Computed values

According to r2SCAN meta-GGA, BeZnSi2Sb2P2 (space group C2) has a volume per atom of 21.6 Å³ per atom.

According to PET-OMAD-S (machine-learned potential), tetragonal Au$_{2}$CuY (space group P4/mmm) has a volume per atom of 18.4 Å³ per atom.

At the DFT (PBEsol) level, tetragonal AgCuCs$_{2}$Po$_{2}$ (space group P$\bar{4}$m2) shows a volume per atom of 34.9 Å³ per atom.

At the r2SCAN meta-GGA level, tetragonal InRh$_{2}$Fe (space group P4/mmm) (-1.5% uniaxial strain along [100]) shows a volume per atom of 14.9 Å³ per atom.

According to PET-OMAD-S (machine-learned potential), rhombohedral Ge$_{3}$SnS$_{3}$Se (space group R3m) has a volume per atom of 21.1 Å³ per atom.

According to r2SCAN meta-GGA, tetragonal AlInMg$_{2}$Sr (space group I4mm) has a volume per atom of 26.9 Å³ per atom.

At the PET-MAD-S 1.6 (machine-learned potential) level, SrSnF6 (space group Fm-3m) shows a volume per atom of 21.0 Å³ per atom.

According to PET-OMat-S (machine-learned potential), tetragonal Ca$_{4}$RbP$_{2}$As (space group P4/mmm) has a volume per atom of 34.3 Å³ per atom.

At the r2SCAN meta-GGA level, tetragonal AlB$_{2}$N$_{3}$ (space group P$\bar{4}$m2) (+1.5% biaxial strain in the (001) plane) shows a volume per atom of 7.4 Å³ per atom.

According to DFT (PBEsol), orthorhombic Hf$_{2}$GeTiO$_{8}$ (space group Cmm2) has a volume per atom of 11.2 Å³ per atom.

Experiment gives ZrGeO4 (I41/a) a volume of 10.41 Å³/atom (diffraction). According to mBEEF, ZrGeO4 (space group Cmmm) has a volume per atom of 11.1 Å³ per atom.

According to MACE-MPA-0 (machine-learned potential), monoclinic WLuO$_{4}$ (space group P2/c) has a volume per atom of 12.2 Å³ per atom.

At the DFT-LDA level, hexagonal IrCsTe$_{2}$ (space group P6$_{3}$/mmc) shows a volume per atom of 28.8 Å³ per atom.

At the PET-MAD-S 1.6 (machine-learned potential) level, monoclinic La$_{4}$N$_{2}$S$_{3}$ (space group C2/c) (+1.5% uniaxial strain along [010]) shows a volume per atom of 23.8 Å³ per atom.

According to BEEF-vdW, monoclinic strontium molybdate(IV) (space group C2/m) has a volume per atom of 13.0 Å³ per atom.

At the r2SCAN meta-GGA level, trigonal TiSi$_{2}$C$_{3}$ (space group P3m1) (-3% uniaxial strain along [0001]) shows a volume per atom of 11.0 Å³ per atom.